Simulation summary

At the GGA-PBEsol level, Ti1 V5 [P2/m] shows a density of states within about 0.4 eV of the Fermi level of 1.635 states/eV per atom.
According to GGA-PBEsol, Cd2Ge2PAs3 [C2] (remark: without LO-TO splitting) has a highest zone-center phonon frequency of 350 cm-1.
Experimentally, unstrained GeO2 (P3221) has a volume of 13.53 Å³/atom (diffraction). At the SG4 level, α-quartz GeO<sub>2</sub> (+1.5% biaxial strain in the (0001) plane) shows a volume of 14.1 Å³/atom.
At the PBEsol+DMFT level, Ti2AuAg3 [P4mm] (on the lattice of Sc2AuAg3) shows a largest lasting moment of a d shell in the paramagnet of 0.695 μB, a largest instantaneous moment of a d shell of 1.806 μB and a mass enhancement of the quasiparticles of 1.781.
According to r2SCAN+D3(BJ), SrMg4Sc [F-43m] (+1.6% uniaxial strain along [110]) has a volume of 26.6 Å³/atom.
At the HSEsol level, MoRu [Pmmn] shows a density of states within about 0.4 eV of the Fermi level of 0.724 states/eV per atom.
At the HSE level, Ga3 Ge4 In1 Pt4 [P-43m] shows a density of states within about 0.4 eV of the Fermi level of 0.262 states/eV per atom.
According to DFT-LDA, Al3 Ga1 N5 Y1 [Imm2] (+1% biaxial strain in the (100) plane) has an energy relative to the unstrained cell of 2.702 meV/atom and a mean in-plane stress, positive in tension of 3.809 GPa.
At the GGA-PBEsol level, Al1 C2 Hf4 Se1 [P-6m2] shows a lowest optical phonon at the zone centre (negative if imaginary) of 65.09 cm⁻¹, a resistivity from phonons at 300 K (in the basal plane) of 13.35 μΩ cm, a resistivity from phonons at 300 K (along c) of 32.01 μΩ cm, an electron-phonon coupling constant λ of 0.145 and an electrons' mean free path at 300 K of 19.35 nm.
According to HISS, HfRu2In [Fm-3m] has a computed band gap of 0.00 eV.
According to r²SCAN, Na2In2Se3Te [C2] has a density of 4.136 g/cm³, a mean distance to the nearest neighbour of 2.690 Å, a lattice constant a of 12.72 Å, a lattice constant b of 6.803 Å, a lattice constant c of 6.939 Å and a β of the conventional cell of 121.2 °.
At the GGA-PBEsol level, Hg1 S6 Te2 Zn7 [P3m1] (remark: without LO-TO splitting) shows a highest zone-center phonon frequency of 333 cm-1.
At the HSE level, Cd3 Mg1 Se2 Te2 [Amm2] shows a formation energy of -0.80 eV/atom.
According to MACE-MPA-0 (machine-learned potential), Mg4SiGeO8 [F-43m] (remark: without LO-TO splitting) has a highest zone-center phonon frequency of 745 cm-1.
At the MS1 level, In2 La1 Pd1 [Fm-3m] (remark: doubtful: the cell and its end members may not have kept one structure) shows an energy of mixing from PdIn and LaIn in the Pm-3m structure of 70.34 meV/atom.
At the GGA-PBEsol level, Hf2 Ir1 O8 Ta1 [Cmm2] shows a transverse speed of sound in a polycrystal of 2.852 km/s and an elastic Debye temperature of 419.0 K.
According to r²SCAN, Hg6 Mg1 Te7 [R3m] (+1.6% uniaxial strain along [0001]) has a lattice constant a of 4.624 Å, a lattice constant c of 80.55 Å, a density of 7.084 g/cm³, a mean distance to the nearest neighbour of 2.843 Å, a shortest distance from Te to its first shell of neighbours of 2.813 Å and a longest distance from Te to its first shell of neighbours of 2.874 Å.
According to r²SCAN, Ge1 Ni2 Sc2 [Immm] (remark: without LO-TO splitting) has a highest zone-center phonon frequency of 272 cm-1.
According to SevenNet-0 (machine-learned potential), Cs3 La3 S3 Se1 Te2 [Cm] (remark: without LO-TO splitting) has a highest zone-center phonon frequency of 188 cm-1.
At the HSE level, chalcopyrite AgGaS<sub>2</sub> (+2.4% uniaxial strain along [110]) shows a lowest optical phonon at the zone centre (negative if imaginary) of 38.85 cm⁻¹.
According to GGA-PBEsol, Re3 Si4 [I4/mmm] has a volume of 13.0 Å³/atom.
According to PET-OMAD-S+D3(BJ) (machine-learned potential), Cd2PbZnSe4 [I-42m] has an elastic constant C44 of 8.54 GPa, a highest zone-centre vibration of the computed cell of 216.1 cm⁻¹, a Poisson's ratio (Hill average) of 0.452, a longitudinal speed of sound in a polycrystal of 3.002 km/s, a transverse speed of sound in a polycrystal of 0.885 km/s and an elastic Debye temperature of 99.15 K.
According to GGA-PBEsol, Ag1 K3 O2 Rb2 Te1 [Pmm2] has a volume of 30.8 Å³/atom.
According to GGA-PBEsol, S1 Sb2 Se1 Te1 [Cc] has a computed smallest direct gap of 0.517 eV.
At the HSE level, Au1 Ca1 Cu1 Ge2 [I-4m2] shows a density of states within about 0.2 eV of the Fermi level of 0.273 states/eV per atom.
At the r2SCAN+rVV10 level, Bi1 Mn2 O6 Y1 [R3] (on the lattice of Mg2YBiO6) shows a largest spin moment on one atom of 3.901 μB.
At the r²SCAN level, P1 Pt5 Ti1 [P4/mmm] (+0.75% shear strain between [110] and [001]) shows a mean distance to the nearest neighbour of 2.540 Å, a shortest distance from Pt to its first shell of neighbours of 2.445 Å and a longest distance from Pt to its first shell of neighbours of 2.793 Å.
At the r²SCAN level, Hf1 Mo1 N2 Zr1 [R3m] shows a resistivity from phonons at 300 K (in the basal plane) of 66.48 μΩ cm, a resistivity from phonons at 300 K (along c) of 45.93 μΩ cm, an electron-phonon coupling constant λ of 1.065 and an electrons' mean free path at 300 K of 2.319 nm.
At the WC level, Ir1 Si2 Ti2 [P4/mbm] shows a density of states within about 0.2 eV of the Fermi level of 0.528 states/eV per atom.
According to GGA-PBEsol, Ca1 Hf1 O6 Sc2 [R-3] has a mean electron effective mass of 1.47 m_e.
At the GGA-PBEsol level, Cs1 Rb1 Te2 [Pmc2<sub>1</sub>] (+2% biaxial strain in the (001) plane, other dimensions held) shows an energy relative to the unstrained cell of 2.895 meV/atom and a mean in-plane stress, positive in tension of 0.533 GPa.
In the lab, CrB (Cmcm) shows a volume of 8.50 Å³/atom (diffraction). According to SCAN+rVV10, orthorhombic CrB has a volume of 8.2 Å³/atom.